First-principles data

Crystal & Symmetry & System & Functional & Remark & Result & measured \\
\hline
Al$_2$Ga$_4$InN$_8$Y & Cm & - & MACE-MPA-0 (machine-learned potential) & - & volume 12.6 Å³/atom & - \\
BaSrTi2O6 & Fm-3m & - & HSEsol & doubtful: it includes the strain energy of another functional's geometry & energy of mixing from SrTiO3 and BaTiO3 in the I4/mcm structure 8.389 meV/atom & - \\
CHfNTa & P1 & substitutional zirconium on the hafnium site (Zr$_\text{Hf}$) (site 2 of 3), 1 in 6 & r2SCAN+SOC & doubtful: it includes the strain energy of another functional's geometry & substitution energy 0.04 eV & - \\
wurtzite AlSb(11$\bar{2}$0) surface & P6$_3$mc & 10.9 Å film & rSCAN & - & ionization potential 5.28 eV & AlSb (phase not stated): ionisation energy 5.22 eV (photothreshold) \\
zinc-blende AsGa(110) surface & F$\bar{4}$3m & 22.0 Å film & DFT-PBE & - & electron affinity 3.99 eV & electron affinity 4.07 eV (single crystal, (110) face, photoelectric threshold minus gap) \\
Zr2WMoS8 & P3m1 & neutral S vacancy (site 6 of 8), 36-atom cell & PBE+D3(BJ) & - & density of states within about 0.4 eV of the Fermi level 0.284 states/eV per atom & - \\
Si & Ia-3 & - & DFT-PBE & - & lattice constant a 6.661 Å; density 2.525 g/cm³; mean distance to the nearest neighbour 2.334 Å; shortest distance between two atoms other than H 2.334 Å & a = 6.636 Å (powder), density 2.559 g/cm³ (Si-III (gamma), cubic, metastable, after pressure release) \\
HfO$_8$Ti$_2$V & Pm & - & DFT-PBEsol & - & formation energy -3.00 eV/atom & - \\
ordered InAs$_{0.25}$P$_{0.75}$ & P$\bar{4}$3m & - & DFT-PBE & - & volume 27.2 Å³/atom & - \\
AlNbO$_6$Pb$_2$ & P4/mmm & neutral oxygen vacancy (V$_\text{O}$) (next to 1 Al and 1 Nb), 30-atom cell, from the pure elements & SevenNet-l3i5 (machine-learned potential) & - & formation energy 4.41 eV & - \\
Pd$_2$Pt(001) surface & I4/mmm & 5.9 Å film & DFT-PBEsol & - & density of states within about 0.2 eV of the Fermi level 2.261 states/eV per atom & - \\
ordered CuGa$_{0.5}$Al$_{0.5}$Se$_2$ & I$\bar{4}$ & - & r2SCAN+D3(BJ)-ATM & - & calculated widest gap near the Fermi level 0.997 eV; calculated gap between filled and empty levels 0.997 eV & CuGa0.5Al0.5Se2 (alloy): band gap 2.21 eV (single crystal, 10 K, from A exciton series, wavelength-modulated reflectivity) \\
ordered In$_{0.5}$Al$_{0.5}$P$_{0.5}$As$_{0.5}$(11$\bar{2}$0) surface & R3m & 4.1 Å film & DFT (LDA) & - & mean distance to the nearest neighbour 2.371 Å; distance between the film's outermost nuclei 2.531 Å; shortest distance between two atoms 2.317 Å & - \\
GeSi$_2$ & P3m1 & neutral silicon vacancy (V$_\text{Si}$) (site 3 of 8), 36-atom cell, Si-rich & DFT (LDA) & - & formation energy 2.76 eV & - \\
MoSSe & P6$_3$mc & isolated sheet, 3 layers & r2SCAN+rVV10 & - & hole mass (harmonic mean over directions) 1.032 m_e & - \\
Ir$_3$Rh & I4/mmm & neutral rhodium-on-iridium antisite (Rh$_\text{Ir}$) (site 1 of 2), 32-atom cell & DFT-PBEsol & - & mean outward shift of the defect site's first shell of neighbours 0.002 Å; largest shift of a host atom 0.003 Å & - \\